crystal, theory, volume [Å³/atom], measured
cadmium dolomite (CdMgC2O6), OFR2, 10.3, volume 10.30 Å³/atom (diffraction)